Computed values

## Sr2HfPbO6 (Fm-3m), at 5 GPa
PET-OMAD-S (machine-learned potential) results
volume: 13.9 Å³/atom

## SnSi4C5 (R3m), -1.2% biaxial strain in the (10-10) plane
PET-OMAD-S (machine-learned potential) results
volume: 11.2 Å³/atom

## CrMn2GaN (P4/mmm)
PBE results
volume: 11.0 Å³/atom

## alpha-nickel(II) sulfide (No. 194), biaxial ε∥ = -1.2%, (0001) plane
LDA results
volume: 12.3 Å³/atom
experiment: unstrained NiS (P63/mmc): volume 13.71 Å³/atom (300 K, diffraction)

## Al4C2Si (No. 160)
LDA results
volume: 13.5 Å³/atom

## ordered Sc2Se0.75Te0.25 (No. 156)
PBE+D3(BJ) results
volume: 22.5 Å³/atom

## Mn3AlC (Pm-3m), -2.4% uniaxial strain along [110]
PBE results
volume: 10.9 Å³/atom

## MgSnO2 (No. 99)
rev-vdW-DF2 results
volume: 18.0 Å³/atom

## BaSrZr2O6 (No. 25)
PBE results
volume: 14.9 Å³/atom

## ordered Al0.75Ga0.25Bi (No. 215)
PBE results
volume: 33.6 Å³/atom

## Au2ZnSnO4 (No. 164)
WC results
volume: 14.1 Å³/atom

## SnGeSi (No. 25), ε_[001] = +0.75%, uniaxial
r2SCAN results
volume: 25.6 Å³/atom